We ran DFT (PBE) on molybdenum tetraboride (#71) ((001)-plane biaxial strain: +2%) and found that its mean density of states in a window of roughly ±0.2 eV centred on EF is 0.101 states/eV per atom, its elastic strain energy is 12.75 meV per atom and its average in-plane stress (σxx + σyy)/2 (tensile > 0) is 11.04 GPa.
When Ta3SiC4 (P-43m) (+2% uniaxial strain along [001]) is calculated with rev-vdW-DF2, the mean density of states in a window of roughly ±0.2 eV centred on EF is 0.557 states/eV per atom.
Measurements on unstrained Fe (Im-3m) find an ordered moment of 2.18 μB (for Fe, net of 3d and 4s parts, neutron diffraction). When iron (#229) ((001)-plane biaxial strain: -0.8%) is calculated with DFT (PBEsol), the mean density of states in a window of roughly ±0.2 eV centred on EF is 0.922 states/eV per atom, the ⟨vF⟩ is 4.377 10⁵ m/s, the electron spin polarization in an energy window around EF is 40.04 % and the largest local spin magnetic moment μ_spin is 2.064 μ_B.
Experiment gives unstrained MnSi (cubic B20, P213) an ordered moment of 0.4 μB (for Mn, 0 K). When B20 manganese monosilicide (#198) ((001)-plane biaxial strain: -2.25%) is calculated with DFT-LDA, the mean density of states in a window of roughly ±0.2 eV centred on EF is 0.991 states/eV per atom, the electron spin polarization in an energy window around EF is -6.20 % and the largest local spin magnetic moment μ_spin is 0.502 μ_B.